Computed values

At the HISS level, a (11$\bar{2}$0)-oriented slab of gadolinium copper oxide (GdCuO$_2$) (about 7 Å thick (on the ordered crystal's own axes), with Ga for the outermost Gd) shows a largest local spin magnetic moment μ$_{spin}$ of 6.932 μ_B.

At the r2SCAN level, a lutetium-for-strontium substitution (LuSr) in scheelite-type SrWO$_4$ (25% Lu) (remark: doubtful: differences from other cells or methods may come from unequal k-meshes, smearings or other settings) shows a largest local spin magnetic moment μ$_{spin}$ of 0.371 μ_B.

At the optB88-vdW level, a (100)-oriented surface of rubidium titanium fluoride (Rb$_2$TiF$_5$) (space group Immm) (10.0 Å film) shows a largest local spin magnetic moment μ$_{spin}$ of 0.924 μ_B.

At the r2SCAN+rVV10 level, Nb substituting for Ge in Ga2GeO5 (space group Pnnm) (1 in 4) (remark: doubtful: differences from other cells or methods may come from unequal k-meshes, smearings or other settings) shows a largest local spin magnetic moment μ$_{spin}$ of 0.460 μ_B.

According to HISS, Sc2CrIr5B2 (space group P4/mbm) has a largest local spin magnetic moment μ$_{spin}$ of 3.039 μ_B.

At the r2SCAN+rVV10 level, rubidium potassium iron oxide (Rb$_4$K$_2$Fe$_2$O$_5$) (space group Cm) shows a largest local spin magnetic moment μ$_{spin}$ of 3.243 μ_B.

According to r2SCAN+D3(BJ), RuLaBa2O6 (space group R-3) (remark: not the ground state) has a largest local spin magnetic moment μ$_{spin}$ of 1.820 μ_B. Measurements on RuLaBa2O6 (P-1) find an ordered moment of 1.96 μB (powder, for Ru, neutron diffraction).

At the r2SCAN level, aluminum vanadium niobium oxide (AlVNb$_2$O$_8$) (space group Cm) shows a largest local spin magnetic moment μ$_{spin}$ of 1.771 μ_B and an excess enthalpy over a mechanical mixture of C2/m AlNbO$_4$ and C2/m VNbO$_4$ of 7.737 meV per atom.

At the optPBE-vdW level, the (001) surface of CeSI (space group Pbca) (3.7 Å film) shows a largest local spin magnetic moment μ$_{spin}$ of 0.988 μ_B.

At the r2SCAN+rVV10 level, cesium manganese bromide (CsMnBr$_3$) (space group P6$_3$/mmc) (remark: not the ground state) shows a largest local spin magnetic moment μ$_{spin}$ of 4.598 μ_B. Measurements on it find an ordered moment of 3.5 μB (CsNiCl3 type, for Mn, 4.5 K).

According to HSE06, a (11$\bar{2}$0)-oriented surface of rubidium europium sulfide (RbEuS$_2$) (space group R$\bar{3}$m) (8.3 Å film) (remark: doubtful: the result may have an error that comes from the set-up or the analysis) has a largest local spin magnetic moment μ$_{spin}$ of 6.270 μ_B.

At the BEEF-vdW level, a two-dimensional (2D) nanosheet of magnesium cobalt bromide (Mg$_2$CoBr$_6$) (space group P$\bar{3}$1m) (2 layers) shows a largest local spin magnetic moment μ$_{spin}$ of 2.468 μ_B.

At the WC level, a phosphorus-for-sulfur substitution (PS) (site 2 of 5) in magnesium cadmium sulfide (MgCd$_4$S$_5$) (space group Cm) (1 in 15) shows a largest local spin magnetic moment μ$_{spin}$ of 0.530 μ_B.

According to HSE12s, a two-dimensional (2D) nanosheet of VSCl (space group C2/m) (2 layers) has a largest local spin magnetic moment μ$_{spin}$ of 1.875 μ_B.

According to PBEsol+SOC, tetragonal GdNbO$_4$ has a largest local spin magnetic moment μ$_{spin}$ of 6.742 μ_B and a largest absolute orbital contribution to an atom's magnetic moment of 0.015 μ_B.

According to HSE06, the (0001) surface of D019 Co3Pt (space group P63/mmc) (6.1 Å film) has a largest local spin magnetic moment μ$_{spin}$ of 2.271 μ_B.